First-principles data

Compound	Symmetry	Case	Functional	Result	measured
intermetallic TiZrCu	#107	-	r²SCAN-L	formation energy -0.10 eV/atom	-
calcium silver rhodium hydride (CaAgRhH6)	#216	-0.75% [001] uniaxial strain	DD-r²SCANH	computed smallest direct gap 5.168 eV	-
Hg2GeTe4	#82	-	r²SCAN	hole mass (harmonic mean over directions) 0.144 m_e	hole mass = 0.21 m_e (polycrystal, 323 K, density-of-states mass from Seebeck and Hall data)
KNa2Ag3SbP	#160	-	HSE	mean electron effective mass 0.26 m_e	-